Q: What does r2SCAN give for Cu9Si (Cmmm)?
A: The bulk modulus is 164 GPa.

Q: What does r2SCAN give for Zr16AlSi7 (I422)?
A: The bulk modulus is 127 GPa.

Task: estimate the r2SCAN result for Zr2Pd3Cu (P4mm).
Answer: bulk modulus 158 GPa

Task: estimate the r2SCAN+rVV10 result for o-MgB12C2.
Answer: bulk modulus 236 GPa

Task: estimate the r2SCAN result for MnGe (manganese monogermanide) (P2_13).
Answer: bulk modulus 78 GPa
In experiments on it, the bulk modulus is 106 GPa (cubic B20, powder, neutron diffraction under pressure).

Task: estimate the r2SCAN+U result for LiMn2O3 (P1).
Answer: bulk modulus 125 GPa

Q: What does r2SCAN give for NaCu4S4 (P-3m1)?
A: The bulk modulus is 66 GPa.

Q: What does r2SCAN+rVV10 give for In31NbTe16Se32 (Cm)?
A: The bulk modulus is 18 GPa.

Q: What does r2SCAN+rVV10 give for Na2Sn2Se3 (P2_1/c)?
A: The bulk modulus is 24 GPa.

Q: What does r2SCAN+rVV10 give for GaAlN2 (I-42d)?
A: The bulk modulus is 206 GPa.

Task: estimate the r2SCAN result for Sr2SiS4 (P2_1/m).
Answer: bulk modulus 38 GPa

Task: estimate the r2SCAN result for Zn2Ni3SbO8 (R-3m).
Answer: bulk modulus 178 GPa

Q: What does r2SCAN give for Sc4ZrO (C2/c)?
A: The bulk modulus is 85 GPa.

Q: What does PBEsol give for NbS (niobium monosulfide) (P-6m2)?
A: The bulk modulus is 199 GPa.

Task: estimate the r2SCAN+U result for CaMn2F6 (P4_2/mnm).
Answer: bulk modulus 86 GPa

Task: estimate the r2SCAN+rVV10 result for orthorhombic indium vanadate.
Answer: bulk modulus 88 GPa
Measurements on it find a bulk modulus of 69 GPa (CrVO4-type).

Task: estimate the r2SCAN result for Ba2PrGaS5 (Fmmm).
Answer: bulk modulus 55 GPa

Task: estimate the r2SCAN+D4 result for orthorhombic germanium monoselenide.
Answer: bulk modulus 26 GPa
Measurements on it find a bulk modulus of 37.9 GPa.

Q: What does r2SCAN give for SrCu5Al7 (Imm2)?
A: The bulk modulus is 103 GPa.

Q: What does PBEsol give for Nb2Se (C2/m)?
A: The bulk modulus is 134 GPa.

Task: estimate the r2SCAN+rVV10 result for Ac3InSe6 (Cmc2_1).
Answer: bulk modulus 49 GPa

Task: estimate the r2SCAN+rVV10 result for K2Hg2NiBr8 (C2/m).
Answer: bulk modulus 17 GPa

Q: What does r2SCAN give for YScZn (Pnma)?
A: The bulk modulus is 63 GPa.

Q: What does PBEsol give for Co2NiGe2 (Pmma)?
A: The bulk modulus is 201 GPa.

Q: What does r2SCAN+U+rVV10 give for MnWO4 (manganese(II) tungstate) (P2/c)?
A: The bulk modulus is 145 GPa.
As measured, MnWO4 (P2/c) has a bulk modulus of 131 GPa (single crystal, high-pressure single-crystal diffraction of Macavei and Schulz).

Q: What does r2SCAN give for CeRuB2 (Pnma)?
A: The bulk modulus is 190 GPa.

Q: What does r2SCAN+rVV10 give for K3I2Br (P-3m1)?
A: The bulk modulus is 15 GPa.

Q: What does r2SCAN give for InSnBr3 (R3c)?
A: The bulk modulus is 6 GPa.

Q: What does r2SCAN give for K24Ag7MgF48 (P-1)?
A: The bulk modulus is 33 GPa.

Q: What does r2SCAN give for Th2Al3Si4 (Cmce)?
A: The bulk modulus is 98 GPa.

Q: What does PBEsol give for W11Cr5 (Pm)?
A: The bulk modulus is 303 GPa.

Task: estimate the r2SCAN+rVV10 result for Ba7Bi4O (C2/m).
Answer: bulk modulus 23 GPa